Sc3WO6 in R32 by r2SCAN+U → theoretical least direct gap 2.40 eV
monoclinic La$_2$YCuO$_5$ in P2$_1$/m, No. 11 by r2SCAN → theoretical least direct gap 3.12 eV
monoclinic BiNbO$_4$ in Cc, No. 9 by HSE06 → theoretical least direct gap 4.58 eV, theoretical band gap with spin-orbit coupling 4.12 eV [experimental value: BiNbO4 (P-1): band gap 3.36 eV (powder, diffuse reflectance); BiNbO4 (phase not stated): band gap 2.6 eV]
monoclinic MgAlSiN$_3$ in Cc, No. 9 by HSE06 → theoretical least direct gap 5.82 eV, density 3.20 g/cm³, energy above competing phases 1 meV/atom
SrZn2N2 in P-3m1 by HSE06 → theoretical least direct gap 1.65 eV [experimental value: band gap 1.6 eV (powder)]
monoclinic Cs$_5$Ag$_5$ZnAs$_4$ in P2/m, No. 10 by HSE06 → theoretical least direct gap 2.17 eV
MnAl2VS5 in Pm by HSE06 → theoretical least direct gap 1.76 eV
orthorhombic Hf$_2$ON$_2$ in Cmc2$_1$, No. 36 by HSE06 → theoretical least direct gap 4.56 eV, density 6.62 g/cm³, energy above competing phases 232 meV/atom
orthorhombic MnSe$_2$ in Pnnm, No. 58 by HSE06 → theoretical least direct gap 0.76 eV
rhombohedral CaGa$_2$As$_2$ in R$\bar{3}$m, No. 166 by r2SCAN+rVV10 → theoretical least direct gap 0.26 eV
Zn3PtO5 in C2/m by r2SCAN → theoretical least direct gap 0.97 eV
orthorhombic MgCN$_2$ in Cmcm, No. 63 by HSE06 → theoretical least direct gap 4.83 eV
anti-Ruddlesden-Popper Ca4Sb2O in I4/mmm by HSE06 → theoretical least direct gap 1.84 eV
KOsBeH7 in C2 by r2SCAN → theoretical least direct gap 3.32 eV
chalcopyrite CdGeP2 in I-42d by HSE06 → theoretical least direct gap 1.67 eV [experimental value: band gap 1.8 eV (0 K)]
ilmenite-type LiAsO3 in R-3 by HSE06 → theoretical least direct gap 6.06 eV